Simulation summary

Fr2MoOI5 (space group I4mm), -3% uniaxial strain along [110] by PBEsol+U (remark: not the ground state) => net magnetization 0.11 Bohr magnetons per atom
HgSc2Se2Te2 (space group C2), +1.5% biaxial strain in the (001) plane by PBEsol => strain energy per atom 1.679 meV atom⁻¹, mean in-plane stress σ∥ (positive = tensile) 0.574 GPa
Ba2Zn4Al2SiGe (space group Amm2) by HSE06 => density of states N(E) averaged over approximately EF ± 0.4 eV 0.255 states/eV per atom, largest normal-mode wavenumber at the simulation cell's Brillouin-zone center 333.3 cm-1, ΔE_mix vs. I4mm BaZn2AlGe and I4mm BaZn2AlSi -0.387 meV atom⁻¹
Mg3Zn2O5 (space group C2/m), +1.5% biaxial strain in the (010) plane by HSE06 => theoretical smallest direct gap 4.556 eV, strain energy per atom 4.868 meV atom⁻¹, mean in-plane stress σ∥ (positive = tensile) 5.386 GPa
Mg2SeS (space group P-4m2), 4 + 4 superlattice by PBEsol => orientation-averaged phonon thermal conductivity at 300 K 9.847 W/(m K), κ_lat ⊥ c at 300 K 11.65 W/(m K), c-axis component of the lattice thermal conductivity tensor at 300 K 6.241 W/(m K), κl,avg (300 K, no isotope scattering) 10.30 W/(m K)
RbSrSb (space group P4/nmm), on the lattice of RbSrAs by rSCAN => theoretical energy band gap 1.92 eV
HfNi2Si2 (space group Fmmm) by HSEsol => density of states N(E) averaged over approximately EF ± 0.4 eV 0.351 states/eV per atom
Ba6HfO8 (space group Fm-3m), at 2 GPa by HSE06 => theoretical energy band gap 3.88 eV
LaInO3 (space group P63/mmc), -2% uniaxial strain along [11-20] by DD-PBE0 => theoretical smallest direct gap 4.586 eV
Zr6CuSn (space group Pm-3) by PET-OMat-S (machine-learned potential) => longitudinal sound speed in the polycrystalline material 4.803 km/s, transverse sound velocity vt of the polycrystalline aggregate 2.604 km/s, Debye temperature derived from elastic moduli 312.1 K
La2ZnPtO6 (space group R-3) by MACE-MPA-0 (machine-learned potential) => c11 149.2 GPa, c12 210.5 GPa, c13 103.8 GPa, c33 194.9 GPa, c44 32.61 GPa
Ba2SrCu3O6 (space group C2/m), +0.8% biaxial strain in the (100) plane by PET-OMAD-S (machine-learned potential) (remark: without LO-TO splitting) => highest-frequency Γ mode without LO–TO splitting 436 cm-1
Mg3ZnGe2O8 (space group R-3m) by PBEsol => Hill-averaged shear modulus GH 91.30 GPa, Hill-averaged Young's modulus 232.7 GPa, c11 302.9 GPa, c12 114.8 GPa, c13 100.0 GPa
Sn7C (space group Cm) by PBEsol => minimum optical phonon frequency ω_min at the Γ point (imaginary modes negative) 15.53 cm-1
Sc3Pd2Ni (space group P4/mmm), -3% uniaxial strain along [110], other dimensions held by HSE06 (remark: without LO-TO splitting) => highest-frequency Γ mode without LO–TO splitting 271 cm-1
LuTaN2O (space group Fmm2) by r2SCAN => average volume per atom 12.2 A^3/atom
AlGaSnI6 (space group R3) by PBEsol+D3(BJ) => average volume per atom 35.4 A^3/atom
white tin (Sn), +2% biaxial strain in the (110) plane by r2SCAN => lattice constant a 5.890 Å, c 3.270 Å, D_calc 6.953 g/cm3, mean distance to the closest neighbouring atom 3.057 Å, shortest Sn nearest-neighbour distance 3.057 Å, longest center-to-vertex distance in the Sn coordination polyhedron 3.270 Å [lab value: unstrained Sn (I41/amd): a = 5.832, c = 3.181 Å (diffraction); unstrained Sn (white tin (tetragonal), I41/amd): density = 7.31 g/cm³]
HPbSI (space group C2/m) by LDA => E_form -0.79 eV atom⁻¹
Ge3Si (space group P-4m2), at 8 GPa by r2SCAN => dilatation ΔV/V -8.174 %
SrRh2P2 (space group P3221) by HSE06 => theoretical energy band gap 0.45 eV
KCuI2 (space group I-42d) by PBEsol (remark: doubtful: it relaxed to a cell whose proportions differ from the given one's by over 8%) => c44 7.34 GPa
Zr2Pt2GaSb (space group I-42d) by PET-OMAD-S (machine-learned potential) => c44 72.85 GPa, Poisson's ratio (Voigt–Reuss–Hill average) 0.308, longitudinal sound speed in the polycrystalline material 4.666 km/s, transverse sound velocity vt of the polycrystalline aggregate 2.460 km/s, Debye temperature derived from elastic moduli 300.2 K
HfMnCoGe (space group F-43m) by PET-OMat-S (machine-learned potential) => Hill-averaged shear modulus GH 93.34 GPa, Hill-averaged Young's modulus 242.1 GPa, c11 348.4 GPa, c12 123.9 GPa, c44 82.50 GPa, Poisson's ratio (Voigt–Reuss–Hill average) 0.297